Computed values

EuGe2-type SrGe2 by r2SCAN+rVV10 => average volume per atom 25 Å³ per atom [measured: volume 25.11 Å³/atom (diffraction)]
ordered MgHf0.5Zr2Ti0.5N4 in I4/mmm, no. 139 by r2SCAN meta-GGA => average volume per atom 11 Å³ per atom
Pd11Ag24I in Cm, no. 8 by r2SCAN meta-GGA => average volume per atom 17 Å³ per atom
GdAg8Hg15BeB7Se32 in P2 by r2SCAN+rVV10 => average volume per atom 24 Å³ per atom
ordered Sc0.8In0.2N in I4/m, no. 87 by r2SCAN meta-GGA => average volume per atom 12 Å³ per atom
Ti4W8Au3 in I4mm, no. 107 by r2SCAN meta-GGA => average volume per atom 16 Å³ per atom
Ti3Os4Si in Im-3m by r2SCAN meta-GGA => average volume per atom 14 Å³ per atom
AgCuO2 in P6_3/mmc, no. 194, without spin polarization by r2SCAN meta-GGA => average volume per atom 12 Å³ per atom [measured: AgCuO2 (R-3m): volume 12.39 Å³/atom (diffraction)]